(100) LaBaNO surface (space group Pca21, no. 29), d_slab = 11.1 Å; GGA-PBEsol; valence band maximum below the vacuum level: 2.02 eV
Ag2RhCa8 (space group C2/m, no. 12); r²SCAN; DOS within ~0.4 eV of EF: 0.814 states/eV per atom
ordered Ge0.75Si0.25 (space group R-3, no. 148), neutral Ge self-interstitial, 64-atom supercell, Si-rich conditions; GGA-PBEsol (remark: doubtful: the cell, or its vacuum, may be too small for this result); defect formation enthalpy ΔHf: 2.27 eV
Mn3Ge (space group Pm-3n); TM (remark: doubtful); E_f: -0.09 eV atom⁻¹
(110) AlPtLi2 surface (space group F-43m, no. 216), d_slab = 6.4 Å; HSE12s; calculated energy band gap: 0.00 eV
CaNiIn4 (space group Cmcm); HSE (remark: doubtful: it includes the strain energy of another functional's geometry); E_f: -0.36 eV atom⁻¹
MgCu2SiS2Se2 (space group Fmm2), (110) surface, 5.5 Å film; HSE; electron affinity χ: 3.75 eV
3R-AlAgO2, Te atom occupying an Ag lattice site, 14.3% Te doping; HSE; calculated largest gap near EF: 1.792 eV; calculated HOMO-LUMO gap: 0.000 eV; vs experiment: undoped AlAgO2 (3-layer polytype, R-3m): band gap 3.2 eV (powder, diffuse reflectance)
TiNb2 (space group I4/mmm), Hf substituting for Ti, 1 in 9; r²SCAN; substitution energy E_sub: 0.08 eV
BiZn2ScO6 (space group R3, no. 146), neutral vacancy on the Sc sublattice, 40-atom host supercell; r2SCAN50; calculated HOMO-LUMO gap: 3.976 eV; total magnetization of the cell: 3 Bohr magnetons; max. atomic spin moment ms: 0.788 Bohr magnetons
Ti4SnTe8 (space group F-43m); PBEsol+DMFT; largest paramagnetic-state d-shell local moment at long times: 0.441 Bohr magnetons; largest instantaneous d-shell magnetic moment: 1.653 Bohr magnetons; quasiparticle mass enhancement factor m*/mb: 1.464
Co5Nb (space group F-43m, no. 216), Ta atom occupying a Nb lattice site, 1 in every 4 substituted; LDA; DOS within ~0.4 eV of EF: 1.510 states/eV per atom; DOS spin polarization near EF: -57.19 %; total magnetization of the cell: 20.15 Bohr magnetons; max. atomic spin moment ms: 1.507 Bohr magnetons
(110) CdBeSe2 surface (space group I-42d, no. 122), d_slab = 6.0 Å; HSE; calculated energy band gap: 3.18 eV
(001) Ag2Au5 surface (space group C2/c, no. 15), d_slab = 3.7 Å; GGA-PBEsol; DOS within ~0.2 eV of EF: 0.355 states/eV per atom
(11-20) NiZr2AsP surface (space group P63/mmc, no. 194), d_slab = 3.8 Å; HSE; DOS within ~0.2 eV of EF: 0.631 states/eV per atom
MoW3Ta3 (space group R3m, no. 160); GGA-PBEsol; E_f: -0.08 eV atom⁻¹
NiFe3 (space group Fm-3m, no. 225); r²SCAN; average volume per atom: 11.6 A^3/atom
(010) Mo2TiHfN4 surface (space group C2/m, no. 12), d_slab = 7.2 Å; r²SCAN; vacuum work function: 3.31 eV
RbCl2F (space group Cm, no. 8); r²SCAN; minimum atomic pair distance r_min: 2.063 Å
Mg5Zn (space group Pmmm), Al substituting for Zn, 1 in 12; optB88-vdW; DOS within ~0.4 eV of EF: 0.354 states/eV per atom
(11-20) Sn2Cu2Pd surface (space group P-6m2, no. 187), d_slab = 8.8 Å; vdW-DF-cx; calculated energy band gap: 0.00 eV
EuGa (space group C2/m), (001) surface, 10.5 Å film; HISS; vacuum work function: 2.77 eV
Hf3Si2 (space group P4/mbm, no. 127), Pb atom occupying a Si lattice site, 1 in every 12 substituted; HSE03; DOS within ~0.4 eV of EF: 0.553 states/eV per atom
AgY2NaSe4 (space group P2/m, no. 10), neutral Ag antisite on the Y site (site 1 of 2), 32-atom host supercell; GGA-PBEsol; calculated largest gap near EF: 1.116 eV; calculated HOMO-LUMO gap: 0.000 eV